Calculated properties

With DFT (PBEsol), we obtain for hcp Ru ([0001], [1$\bar{1}$00] shear strain component = +1.12%) an electronic density of states near the Fermi level (within about 0.2 eV) of 0.775 states/eV per atom, a Fermi-surface average of v$_{F}$ of 7.036 10⁵ m/s, an energy difference ΔE with respect to the unstrained lattice of 1.060 meV/atom and a shear stress component of 2.288 GPa.
Calculations on NbSi$_{4}$Ti$_{2}$V in Pmmm, orthorhombic (ε$_{biax}$ = -1.5% in the (001) plane) with DFT (PBE) yield an electronic density of states near the Fermi level (within about 0.2 eV) of 0.603 states/eV per atom, an energy difference ΔE with respect to the unstrained lattice of 3.246 meV/atom and a mean in-plane stress σ$_{∥}$ (positive = tensile) of -2.199 GPa.
With DFT (PBE), we obtain for GePd$_{6}$Si$_{2}$ in P$\bar{6}$, hexagonal (-2.25% [0001] uniaxial strain) an electronic density of states near the Fermi level (within about 0.2 eV) of 0.220 states/eV per atom, an energy difference ΔE with respect to the unstrained lattice of 1.521 meV/atom and a tension-positive uniaxial stress of -1.226 GPa.
With revTPSS, we obtain for B2 AlRu an electronic density of states near the Fermi level (within about 0.2 eV) of 0.791 states/eV per atom and a Fermi-surface average of v$_{F}$ of 5.566 10⁵ m/s.
Calculations on LaPdInGa in Cmmm (on the lattice of LaNiInGa) with DFT (PBEsol) yield an electronic density of states near the Fermi level (within about 0.2 eV) of 0.651 states/eV per atom.
Calculations on CNaSbTi$_{2}$ in P4/mmm, tetragonal with WC yield an electronic density of states near the Fermi level (within about 0.2 eV) of 0.816 states/eV per atom.
Calculations on Co2NiIn in I4/mmm (+1.2% biaxial strain in the (001) plane) with rVV10 yield an electronic density of states near the Fermi level (within about 0.2 eV) of 1.337 states/eV per atom, a Fermi-surface average of v$_{F}$ of 2.183 10⁵ m/s, an electron spin polarization in an energy window around E$_{F}$ of -73.48 %, a maximum local spin moment of 1.391 μB, an energy difference ΔE with respect to the unstrained lattice of 1.681 meV/atom and a mean in-plane stress σ$_{∥}$ (positive = tensile) of 1.556 GPa.
Experimentally, unstrained PtMn (P4/mmm) has an ordered moment of 4.3 μB (powder, for Mn, 295 K, neutron diffraction). With r2SCAN meta-GGA, we obtain for PtMn in P4/mmm (-0.5% biaxial strain in the (110) plane) (remark: not the ground state) an electronic density of states near the Fermi level (within about 0.2 eV) of 0.252 states/eV per atom, a Fermi-surface average of v$_{F}$ of 9.449 10⁵ m/s, an electron spin polarization in an energy window around E$_{F}$ of -7.36 % and a maximum local spin moment of 4.012 μB.
Calculations on AlInNSb in R3m, rhombohedral (using the InGaNSb cell parameters) with revPBE+D3 yield an electronic density of states near the Fermi level (within about 0.2 eV) of 0.246 states/eV per atom.
With SCAN, we obtain for N$_{3}$Ti$_{2}$Zr in P$\bar{3}$m1, trigonal (ε$_{biax}$ = +3% in the (0001) plane) an electronic density of states near the Fermi level (within about 0.2 eV) of 0.368 states/eV per atom.
With LAK, we obtain for SiSnTe in P4/nmm, tetragonal (ε$_{biax}$ = +0.8% in the (001) plane) an electronic density of states near the Fermi level (within about 0.2 eV) of 0.366 states/eV per atom.
With DFT (PBEsol), we obtain for BiCuNiSn in Pmm2, orthorhombic an electronic density of states near the Fermi level (within about 0.2 eV) of 0.522 states/eV per atom.
Calculations on Ga$_{3}$Y in Pm$\bar{3}$m, cubic (using the YAl$_{3}$ cell parameters) with DFT (PBEsol) yield an electronic density of states near the Fermi level (within about 0.2 eV) of 0.439 states/eV per atom, a polycrystalline shear modulus in the Voigt-Reuss-Hill approximation of 43.27 GPa, a VRH-averaged elastic modulus E of 108.5 GPa, a C11 of 130.5 GPa, a C12 of 45.08 GPa and a C44 of 43.66 GPa.
Calculations on Co$_{4}$GeMg in P$\bar{6}$m2, hexagonal with r2SCAN meta-GGA yield an electronic density of states near the Fermi level (within about 0.2 eV) of 0.994 states/eV per atom, an electron spin polarization in an energy window around E$_{F}$ of -68.55 % and a maximum local spin moment of 1.891 μB.
With DFT (PBE), we obtain for Ba$_{2}$Hf$_{2}$Se$_{3}$Te$_{3}$ in P$\bar{6}$m2, hexagonal an electronic density of states near the Fermi level (within about 0.2 eV) of 0.260 states/eV per atom.
With r2SCAN meta-GGA, we obtain for HgRbSe in Cmcm, orthorhombic an electronic density of states near the Fermi level (within about 0.2 eV) of 1.136 states/eV per atom.
Calculations on InLi$_{2}$Ni in F$\bar{4}$3m, cubic (using the Li$_{2}$PdIn cell parameters) with DFT (PBEsol) yield an electronic density of states near the Fermi level (within about 0.2 eV) of 0.498 states/eV per atom, a Fermi-surface average of v$_{F}$ of 6.422 10⁵ m/s and a maximum local spin moment of 0.000 μB.
Calculations on HfSi in Cmmm, orthorhombic (using the TiSi cell parameters) with r2SCAN meta-GGA (remark: doubtful) yield an electronic density of states near the Fermi level (within about 0.2 eV) of 0.304 states/eV per atom.
With RPBE, we obtain for Cu$_{3}$Ni$_{3}$Sn$_{2}$ in Pmm2, orthorhombic (+1.2% [001] uniaxial strain) an electronic density of states near the Fermi level (within about 0.2 eV) of 0.570 states/eV per atom.
Calculations on Ir$_{2}$NiPtSi$_{4}$ in Pm, monoclinic (+1.2% [100] uniaxial strain) with DFT (PBE) yield an electronic density of states near the Fermi level (within about 0.2 eV) of 0.265 states/eV per atom, an energy difference ΔE with respect to the unstrained lattice of 1.774 meV/atom and a tension-positive uniaxial stress of 3.284 GPa.
With r2SCAN meta-GGA, we obtain for Ni$_{4}$PbZn in P$\bar{6}$m2, hexagonal (remark: doubtful) an electronic density of states near the Fermi level (within about 0.2 eV) of 0.639 states/eV per atom.
With DFT-LDA, we obtain for ordered Zr$_{0.5}$Ti$_{0.5}$Ge in R$\bar{3}$m, rhombohedral (+1.6% [0001] uniaxial strain) an electronic density of states near the Fermi level (within about 0.2 eV) of 0.283 states/eV per atom, a Fermi-surface average of v$_{F}$ of 3.881 10⁵ m/s, an energy difference ΔE with respect to the unstrained lattice of 0.537 meV/atom and a tension-positive uniaxial stress of 0.649 GPa.
In experiments on Ir (Fm-3m), the shear modulus is 210 GPa (fcc, 293 K), the Young's modulus is 515 GPa (fcc), the C11 is 600 GPa (fcc, 298 K, adiabatic) and the C12 is 242 GPa (single crystal, 300 K). Calculations on face-centered cubic Ir with DFT (PBE) yield an electronic density of states near the Fermi level (within about 0.2 eV) of 0.940 states/eV per atom, a Fermi-surface average of v$_{F}$ of 7.755 10⁵ m/s, a polycrystalline shear modulus in the Voigt-Reuss-Hill approximation of 223.1 GPa, a VRH-averaged elastic modulus E of 551.9 GPa, a C11 of 586.7 GPa and a C12 of 231.0 GPa.
With PBE+D2, we obtain for V2O5 in I4/mmm (at 8 GPa) an electronic density of states near the Fermi level (within about 0.2 eV) of 0.274 states/eV per atom.
Calculations on CSi$_{5}$ in P3m1, trigonal (under an applied pressure of 3 GPa) with RPBE yield an electronic density of states near the Fermi level (within about 0.2 eV) of 0.127 states/eV per atom.
Calculations on Fe$_{2}$O$_{6}$SrZr in P4/mmm, tetragonal (under an applied pressure of 9 GPa) with DFT-LDA yield an electronic density of states near the Fermi level (within about 0.2 eV) of 0.564 states/eV per atom, an electron spin polarization in an energy window around E$_{F}$ of -63.97 % and a maximum local spin moment of 1.196 μB.
Calculations on O$_{2}$PbSeV in P4/mmm, tetragonal (using the PbZrO$_{2}$Se cell parameters) with DFT (PBE) yield an electronic density of states near the Fermi level (within about 0.2 eV) of 0.422 states/eV per atom, an electron spin polarization in an energy window around E$_{F}$ of 94.12 % and a maximum local spin moment of 1.290 μB.
Calculations on TaMoS4 in Cm (+1.5% biaxial strain in the (100) plane, other dimensions held) with PW91 yield an electronic density of states near the Fermi level (within about 0.2 eV) of 0.440 states/eV per atom.
With DFT (PBE), we obtain for ordered TiSi$_{0.5}$Ge$_{0.5}$ in Pmmm, orthorhombic an electronic density of states near the Fermi level (within about 0.2 eV) of 0.582 states/eV per atom.
With DFT (PBE), we obtain for MoS$_{3}$SeTi in P3m1, trigonal (-1% [11$\bar{2}$0] uniaxial strain) an electronic density of states near the Fermi level (within about 0.2 eV) of 0.197 states/eV per atom.
Calculations on Sb2RuCoO6 in P4mm (at 1 GPa) with LDA+U yield an electronic density of states near the Fermi level (within about 0.2 eV) of 0.516 states/eV per atom, an electron spin polarization in an energy window around E$_{F}$ of -53.07 % and a maximum local spin moment of 2.772 μB.
With DFT-LDA, we obtain for CdPbTe$_{2}$ in P$\bar{6}$m2, hexagonal (under an applied pressure of 1.5 GPa) an electronic density of states near the Fermi level (within about 0.2 eV) of 0.401 states/eV per atom.